{"compound": "potassium manganese fluoride (KMnF3)", "space_group": "I4/mcm", "system": "-1.5% uniaxial strain along [001]", "lab value": "unstrained KMnF3 (I4/mcm): a = 5.899, c = 8.38 Å (140 K, high-resolution time-of-flight neutron powder diffraction); unstrained KMnF3 (perovskite, Pm-3m): density 3.395 g/cm³ (pycnometry)", "method": "DFT (PBEsol)", "remark": "not the ground state", "lattice parameter a [Å]": 5.899, "unit-cell parameter c [Å]": 8.291, "ρ_calc [g/cm3]": 3.478, "average nearest-neighbor distance [Å]": 2.220, "shortest F–X distance (X in the first shell) [Å]": 2.073, "first-shell F bond distance (max.) [Å]": 2.104}